Computed values

monoclinic LaYNb2O8 (C2)
functional: MACE-MPA-0 (machine-learned potential)
volume: 14 Å³/atom

rhombohedral Al2O3 (R3m), -1.2% uniaxial strain parallel to [0001]
functional: PET-MAD-S 1.6+D3(BJ) (machine-learned potential)
volume: 9 Å³/atom
lab value: unstrained Al2O3 (R-3c): volume = 8.47 Å³/atom (diffraction)

CdI2-type PtSe2, biaxially strained by -4.5% in the (0001) plane
functional: rev-vdW-DF2
remark: doubtful: it relaxed to a cell whose proportions differ from the given one's by over 8%
volume: 21 Å³/atom
lab value: unstrained PtSe2 (P-3m1): volume = 20.18 Å³/atom (diffraction)

Zr4CN3 (Pm-3m)
functional: PBEsol
volume: 12 Å³/atom

Ir3Ge7-type Mo3Sb7
functional: PBE
volume: 23 Å³/atom

β-cristobalite SiO2 (I-42d)
functional: BKS (force field)
remark: doubtful
volume: 17 Å³/atom
lab value: SiO2 (P3121): volume = 12.58 Å³/atom (diffraction)

MgCdZn2O4 (Amm2), +1.5% uniaxial strain along [010]
functional: r²SCAN+D3(BJ)
volume: 13 Å³/atom

trigonal CoAg2Al (P3m1), at 10 GPa
functional: MACE-MPA-0 (machine-learned potential)
volume: 14 Å³/atom